Calculated properties

1. Zn2GeTe3 (P3m1, no. 156): rev-vdW-DF2 volume 31.7 Å³/atom
2. alpha-MgH2: vdW-DF-C09 volume 10.2 Å³/atom; vs experimental value: volume 10.27 Å³/atom (diffraction)
3. CdZnO2 (P-4m2), -0.5% biaxial strain in the (100) plane: PET-MAD-S 1.6 (machine-learned potential) volume 13.8 Å³/atom
4. rock-salt HfC (Fm-3m), +1% biaxial strain in the (001) plane: PW91 volume 12.8 Å³/atom
5. BiIn3O6 (R3, no. 146), +2% biaxial strain in the (0001) plane: LDA volume 13.6 Å³/atom
6. KYHf2O6 (P4/mmm, no. 123): MACE-MPA-0 (machine-learned potential) volume 13.7 Å³/atom
7. CoZnTe2 (R3m, no. 160), -1.5% uniaxial strain along [1-100]: MACE-MPA-0 (machine-learned potential) volume 26.5 Å³/atom
8. AgAuO (Cmme, no. 67), +0.8% uniaxial strain along [100]: PBEsol volume 17.1 Å³/atom
9. zincblende ZnSe (F-43m, no. 216): PBEsol volume 22.4 Å³/atom; vs experimental value: volume 22.55 Å³/atom (diffraction)
10. ordered Ge0.5Si0.5O2 (F-43m, no. 216): r²SCAN volume 19.0 Å³/atom
11. Ga3YN4 (Cm): MACE-MPA-0 (machine-learned potential) volume 13.2 Å³/atom
12. YInAlAs3 (I4mm, no. 107): PET-OMAD-S (machine-learned potential) volume 21.8 Å³/atom
13. Sc5Ga2N7 (R-3m, no. 166), +1.5% biaxial strain in the (0001) plane: PET-OMat-S+D3(BJ) (machine-learned potential) volume 11.0 Å³/atom
14. Bi4PO4Br (C2/m): MACE-MPA-0 (machine-learned potential) volume 20.5 Å³/atom
15. CaSc2HfO6 (R32, no. 155): PBE volume 12.6 Å³/atom
16. Ba2LaSbS6 (Fm-3m, no. 225): PET-OMAD-S (machine-learned potential) volume 27.2 Å³/atom